Computed values

crystal & space group & case & theory & remark & result & measured \\
\hline
NaH2S2O4 & C2 & Se substituting for S (2-fold site), 1 in 8 & DD-r2SCANH & - & calculated largest eigenvalue gap in the neighborhood of the Fermi level 6.985 eV; calculated electronic gap between occupied and empty levels 6.985 eV & - \\
Ti$_{2}$NbSi$_{2}$ & No. 127 & zirconium on the titanium site ($\mathrm{Zr_{Ti}}$), 1 in 12 & r2SCAN+rVV10 & - & density of states within about 0.4 eV of the Fermi energy 0.481 states/eV per atom & - \\
Nb$_{3}$MoAl$_{2}$C$_{2}$(11$\bar{2}$0) slab & No. 156 & 7.7 Å film & N12 & - & density of states within about 0.2 eV of the Fermi energy 0.590 states/eV per atom & - \\
Pt$_{3}$SeTe$_{5}$ & No. 157 & neutral tellurium vacancy defect ($\mathrm{Vac_{Te}}$) (site 2 of 2), 27-atom cell & hybrid DFT (HSE06) & - & density of states within about 0.4 eV of the Fermi energy 0.263 states/eV per atom & - \\
TaMo2C2 & C2/m & - & MACE-MPA-0 (machine-learned potential) & - & stiffness matrix element C44 111.6 GPa; ν$_{H}$ 0.302; aggregate compressional wave velocity V$_{P}$ 6.460 km/s; isotropic aggregate V$_{S}$ 3.442 km/s; Debye characteristic temperature from elastic data 501.9 K & - \\
In$_{2}$PAs & No. 26 & - & evGW0@r2SCAN & - & calculated E$_{gap}$ 0.87 eV & - \\
HfPd$_{9}$Zn$_{2}$ & No. 123 & copper on the palladium site ($\mathrm{Cu_{Pd}}$) (site 3 of 4), 1 in 18 & DFT (PBEsol) & - & density of states within about 0.4 eV of the Fermi energy 0.729 states/eV per atom & - \\
ZrNb$_{2}$CrC$_{4}$(11$\bar{2}$0) slab & No. 160 & 6.3 Å film & DFT (r2SCAN) & doubtful & work function φ 3.81 eV & - \\
SrMg$_{4}$(001) slab & No. 87 & 10.6 Å film & HISS & - & density of states within about 0.2 eV of the Fermi energy 0.553 states/eV per atom & - \\
ε-FeSi & P213 & Zn substituting for Fe, 1 in 16 & DFT (PBEsol) & doubtful & ΔE$_{sub}$ 1.74 eV & - \\
MgZn$_{2}$SSe$_{2}$(11$\bar{2}$0) slab & No. 156 & 4.0 Å film & AM05 & - & ionization potential (IP) 5.84 eV & - \\
In$_{2}$AsBi(110) slab & No. 122 & 6.9 Å film & DFT (r2SCAN) & - & CBM depth below vacuum 4.26 eV & - \\
calcium tungstate(100) slab & No. 141 & 3.7 Å film & DFT (PBEsol) & - & CBM depth below vacuum 2.86 eV & - \\
Er$_{4}$Co$_{4}$B$_{3}$C & No. 69 & - & MACE-MPA-0 (machine-learned potential) & - & atomic volume 15.7 Å3/atom & - \\
MgNi$_{2}$Al(110) slab & No. 225 & 6.2 Å film & hybrid DFT (HSE06) & doubtful: it includes the strain energy of another functional's geometry & surface formation energy 1.45 J/m² & - \\
β-gallium selenide & - & germanium on the selenium site ($\mathrm{Ge_{Se}}$), 1 in 16 & hybrid DFT (HSE06) & doubtful & calculated largest eigenvalue gap in the neighborhood of the Fermi level 0.784 eV & undoped GaSe (P63/mmc): band gap = 2.0 eV \\